DFT results

* In2AlAs2Sb [Imm2, No. 44], (100) surface plane, 6.5-Å-thick slab: RPBE conduction band minimum below the vacuum level 4.42 eV
* KNaTe [Pnma, No. 62], (001) surface plane, 18.8-Å-thick slab: PBE0@PBE conduction band minimum below the vacuum level 1.28 eV
* wurtzite zinc telluride [P63mc, No. 186], (10-10) surface plane, 3.8-Å-thick slab: RPBE+D3 conduction band minimum below the vacuum level 3.13 eV [measured: ZnTe (F-43m): electron affinity 3.53 eV]
* M-type lutetium tantalate [C2/c, No. 15], (010) surface plane, 16.3-Å-thick slab: PBE conduction band minimum below the vacuum level 3.66 eV